{"compound": "PbHfO3", "space_group": "Amm2", "system": "+2.4% (100) biaxial strain", "method": "GLLB-SC", "mean electron effective mass [m_e]": 0.40}
{"compound": "NiW", "space_group": "P4/mmm", "system": "+1.2% shear strain between [100] and [001]", "method": "DFT-PBEsol", "mean distance to the nearest neighbour [Å]": 2.618, "shortest distance from Ni to its first shell of neighbours [Å]": 2.618, "longest distance from Ni to its first shell of neighbours [Å]": 2.650}
{"compound": "TaW2MoS8", "space_group": "Pmm2", "method": "GFN1-xTB (tight binding)", "remark": "without LO-TO splitting", "highest zone-center phonon frequency [cm-1]": 432}
{"compound": "α-Hg", "space_group": "R-3m", "method": "DFT-r2SCAN", "remark": "doubtful: the cell is unstable against strain in DFT", "elastic constant C11 [GPa]": 16.47, "elastic constant C12 [GPa]": 16.31, "elastic constant C13 [GPa]": 11.12, "elastic constant C33 [GPa]": 21.62, "elastic constant C44 [GPa]": -5.18, "experiment": "C11 36 GPa (trigonal, single crystal, solid mercury), C12 28.9 GPa (rhombohedral, single crystal, 83 K), C13 30.3 GPa (rhombohedral, single crystal, 83 K), C33 50.5 GPa (rhombohedral, single crystal, 83 K), C44 12.9 GPa (rhombohedral, single crystal, 83 K, adiabatic)"}
{"compound": "Sr2HfRuO6", "space_group": "I4/m", "system": "+2.4% strain along the [110] axis, no transverse cell relaxation", "method": "DFT-PBE", "density of states within about 0.2 eV of the Fermi level [states/eV per atom]": 0.288, "spin polarisation near the Fermi level [%]": -98.56, "largest spin moment on one atom [μB]": 1.404, "energy relative to the unstrained cell [meV/atom]": 6.544, "uniaxial stress, positive in tension [GPa]": 6.745}
{"compound": "Pb2HfSnO6", "space_group": "P4mm", "system": "+1% biaxial strain in the (001) plane", "method": "WC", "calculated band gap [eV]": 2.30}
{"compound": "SrBiS2F", "space_group": "P4/nmm", "method": "PBE+D3", "remark": "doubtful: the k-points may have missed a band edge, or a crossing of bands", "calculated band gap [eV]": 0.87, "experiment": "band gap 1.07 eV (tetragonal layered, powder, optical absorption)"}
{"compound": "C11b MoSi2", "method": "DFT-PBEsol", "volume [Å³/atom]": 13.3, "experiment": "volume 13.42 Å³/atom (diffraction)"}
{"compound": "RuCuCo", "space_group": "Imm2", "method": "DFT-PBE", "net magnetic moment [μB/atom]": 0.43}
{"compound": "In2TeSe", "space_group": "R3m", "method": "PET-OMat-S+D3(BJ) (machine-learned potential)", "volume [Å³/atom]": 32.3}
{"compound": "MgZnSi2O6", "space_group": "C2/c", "method": "SevenNet-0 (machine-learned potential)", "bulk modulus [GPa]": 92}
{"compound": "VTaNbC3", "space_group": "P-3m1", "system": "P-3m1 site ordering, fraction of unlike pairs = 0%", "method": "rSCAN", "remark": "doubtful: it includes the strain energy of another functional's geometry", "energy relative to the P3m1 order [meV/atom]": 9.534}
{"compound": "La2NP", "space_group": "R-3m", "system": "-4.5% biaxial (0001) strain at constant perpendicular cell length", "method": "DFT-PBE", "remark": "doubtful", "density of states within about 0.2 eV of the Fermi level [states/eV per atom]": 0.191}
{"compound": "SrTiO3", "space_group": "P4mm", "method": "DFT-PBEsol", "remark": "doubtful; without LO-TO splitting", "highest zone-center phonon frequency [cm-1]": 545, "experiment": "SrTiO3 (cubic perovskite, Pm-3m): highest zone-centre phonon 546 cm⁻¹ (earlier experimental reports)"}
{"compound": "Bi2SSeTe", "space_group": "R3m", "system": "-1% (0001) biaxial strain", "method": "PBE+D3(BJ)", "volume [Å³/atom]": 28.5}
{"compound": "Nb2CGa MAX phase", "space_group": "P6_3/mmc", "method": "SevenNet-0 (machine-learned potential)", "volume [Å³/atom]": 14.8}
{"compound": "In2TeS", "space_group": "Ima2", "method": "DFT-PBE", "remark": "doubtful: it includes the strain energy of another functional's geometry", "formation energy [eV/atom]": -0.35}
{"compound": "O3-NaCrO2", "space_group": "R-3m", "system": "uniaxially strained by -2% along [1-100]", "method": "DFT-PBEsol", "remark": "not the ground state", "volume [Å³/atom]": 10.0}
{"compound": "Ni3Ag3Sn2", "space_group": "R3m", "system": "pressure: 20 GPa", "method": "DFT-PBEsol", "volume [Å³/atom]": 13.7}
{"compound": "PtS", "space_group": "P42/mmc", "system": "+0.5% biaxial strain in the (100) plane", "method": "DFT-PBEsol", "volume [Å³/atom]": 18.4, "experiment": "unstrained PtS (P42/mmc): volume 18.36 Å³/atom (diffraction)"}
{"compound": "AuSbS2", "space_group": "C2/m", "system": "at 1.5 GPa", "method": "DFT-PBE", "longest distance from Au to its first shell of neighbours [Å]": 2.585, "change in volume [%]": -3.284}
{"compound": "AlW3Mo4", "space_group": "P2", "method": "DFT-r2SCAN", "volume [Å³/atom]": 15.7}
{"compound": "wurtzite GaAs", "space_group": "P6_3mc", "method": "DFT-r2SCAN", "elastic constant C33 [GPa]": 173.6, "elastic constant C44 [GPa]": 37.31, "Poisson's ratio (Hill average)": 0.235, "Vickers hardness (empirical estimate) [GPa]": 7.056, "longitudinal speed of sound in a polycrystal [km/s]": 5.058, "transverse speed of sound in a polycrystal [km/s]": 2.976, "experiment": "GaAs (F-43m): Poisson's ratio 0.24, Knoop hardness 731 kgf/mm², or 7.17 GPa (298 K), longitudinal speed of sound 5.24 km/s, transverse speed of sound 3.35 km/s (300 K)"}
{"compound": "Sr2SbTaO6", "space_group": "P4/mmm", "system": "at 8 GPa", "method": "DFT-PBE", "lattice constant a [Å]": 4.114, "lattice constant c [Å]": 8.266, "density [g/cm³]": 6.813, "mean distance to the nearest neighbour [Å]": 2.189}